Computed values

compound & space group & functional & result & measured \\
\hline
C16H24N6O10 & P-1 & r2SCAN+rVV10 & mh* (2° from a) 3.0 mₑ; effective hole mass along a direction 3 degrees from the crystallographic b axis 17 mₑ & - \\
potassium sodium palladium fluoride (KNa4Pd3F12) & Im-3 & DFT (r2SCAN) & mean Pd spin magnetic moment including the spin polarization it induces 0.33 Bohr magnetons & - \\
ABW-type CsAlSiO4 & - & DFT (r2SCAN) & ΔHf -3.04 eV atom⁻¹ & - \\
Nb3SeBr6Cl & P3m1 & r2SCAN+rVV10 & ΔHf -1.21 eV atom⁻¹ & - \\
C24H38Cu4I6N4O4 & P-1 & r2SCAN+rVV10 shifted to the HSE06 gap & long-wavelength refractive index 1.84; ε∞ 3.39; refractive index at 589 nm 1.90; Δn(λ → ∞) 0.125; birefringence at a wavelength of 589 nm 0.158; photon energy hν at the 1 per micron onset of direct absorption 2.95 eV & - \\
intermetallic Y3MgAg3In2 & Amm2 & DFT (r2SCAN) & C_abs/V of a small sphere in water (400–700 nm) 20 μm²/μm³; C_abs/V of a small sphere in water (700–1350 nm) 5.9 μm²/μm³ & - \\
lanthanum rhodium carbide (La2Rh5C3) & P4/mbm & DFT (r2SCAN) & interband contribution to ε2 at 3 eV 11; interband contribution to ε2 at 5 eV 8.0 & - \\
intermetallic CaPd4Ag8 & I4/mmm & DFT (r2SCAN) & number of electrons in occupied 4d states per Pd atom 9.5; occupied Pd 4d band centre relative to EF -2.38 eV; number of electrons in occupied 4d states per Ag atom 9.9; occupied Ag 4d band centre relative to EF -4.61 eV & - \\
intermetallic YMg4Ni2 & P42/mnm & DFT (r2SCAN) & N(EF) 0.56 per eV per atom & - \\
intermetallic Ga3Bi & P4mm & DFT (r2SCAN) & N(EF) with SOC 0.41 per eV per atom & - \\
Fe2Ge3 & R-3c & DFT (r2SCAN) & d(log moment)/d(log volume) 2.55; B 84.4 GPa & - \\
Ti4Ga2CO & P-3m1 & DFT (r2SCAN) & mean Bader charge on titanium atoms 1.39 e; mean Bader charge on gallium atoms -1.00 e; mean Bader charge on carbon atoms -2.06 e; mean Bader charge on oxygen atoms -1.52 e & - \\
calcium cobalt ruthenium oxide (CaCoRuO6) & P312 & hybrid DFT (HSE06) & calculated minimum vertical gap between the valence and conduction bands 1.27 eV & - \\
magnesium beryllium oxide (MgBeO2) & Pna21 & DFT (r2SCAN) & effective mass of electrons along the crystallographic b axis 0.43 mₑ; electron effective mass along the a axis 0.44 mₑ; electron effective mass along c 0.46 mₑ & - \\
cesium erbium cadmium telluride (CsErCdTe3) & Cmcm & r2SCAN+rVV10 & average volume per atom 36.4 Å³ per atom & volume 36.59 Å³/atom (293 K, diffraction) \\
intermetallic Ni8Ir & I4/mmm & DFT (r2SCAN) & d(log moment)/d(log volume) 0.71; B 230 GPa & - \\
intermetallic ScZrZn & Cmcm & DFT (r2SCAN) & unscreened plasma energy of the conduction electrons 2.93 eV; smallest principal value of unscreened ħω_p 2.11 eV; lowest volume plasmon energy Ep 14.57 eV; negative of the ratio of the real to the imaginary part of the permittivity at 633 nm 0.39; opaque-surface solar absorptance α_sol 37 %; T_vis of a 10 nm film 27 % & - \\
actinium iron iodide (AcFe2I8) & Cm & r2SCAN+U+rVV10 & maximum local spin magnetic moment μ_spin within a sphere 3.80 Bohr magnetons & - \\
intermetallic ZrTaRh2 & Amm2 & DFT (r2SCAN) & mean Bader atomic volume of zirconium 13.0 Å3; mean Bader atomic volume of tantalum 14.8 Å3; mean Bader atomic volume of rhodium 20.2 Å3 & - \\
strontium manganese titanium oxide (Sr2MnTiO5) & Ima2 & hybrid DFT (HSE06) & calculated E_gap 1.91 eV & - \\
niobium antimonide (NbSb) & Cmcm & DFT (r2SCAN) & intraband plasma frequency 2.55 eV; r.m.s. Fermi speed 3.42 ×10⁵ m/s; ρ0λ product 27.7 ×10⁻¹⁶ Ω m²; lowest plasma frequency ωp 2.51 eV; max. plasma freq. 2.58 eV; product of bulk resistivity and mean free path (ρ0λ) along the optimal axis 25.2 ×10⁻¹⁶ Ω m² & - \\
ScMgIn2 & P4/mmm & DFT (r2SCAN) & ΔHf -0.44 eV atom⁻¹ & - \\
intermetallic Mg2Au6Al & P42/mnm & DFT (r2SCAN) & ΔHf -0.44 eV atom⁻¹ & - \\
intermetallic Mg2AgZn3 & Fmmm & DFT (r2SCAN) & mean Bader charge on magnesium atoms 1.57 e; mean Bader charge on silver atoms -1.20 e; mean Bader charge on zinc atoms -0.65 e & - \\